crystal; symmetry; method; remark; result; measured
Li3NdSe6Tb2; C2/m; HSE06 hybrid DFT; 4f levels left out; computed lowest direct bandgap 2.81 eV; -
Mo4O18Rb6U; C2/c; r2SCAN meta-GGA; -; "computed lowest direct bandgap 2.75 eV; computed band gap with SOC 2.50 eV"; -
LuO3Pr perovskite; -; HSE06 hybrid DFT; 4f levels left out; computed lowest direct bandgap 6.17 eV; -
C9H6Cu3O9; P21/m; HSE06 hybrid DFT; -; computed lowest direct bandgap 3.97 eV; -
FeO10P2V2; P21/c; r2SCAN+U; -; computed lowest direct bandgap 1.61 eV; -
CdO6SiTe; P-31c; r2SCAN meta-GGA; -; "computed lowest direct bandgap 3.43 eV; computed band gap with SOC 3.28 eV"; -
Co2K3O6Pa; C2/m; HSE06 hybrid DFT; -; "computed lowest direct bandgap 3.97 eV; computed band gap with SOC 3.89 eV"; -
Br2Mn; P-3m1; GW (G0W0 from r2SCAN); -; "computed lowest direct bandgap 5.40 eV; computed band gap with SOC 5.09 eV; Z_VBM 0.79; quasiparticle residue at the bottom of the conduction band 0.75"; Br2Mn (P-3m1): band gap 5.1 eV (film, 2 layers, 1.7 K, scanning tunnelling spectroscopy), band gap 4.4 eV (film, 1 layer, 1.7 K, scanning tunnelling spectroscopy)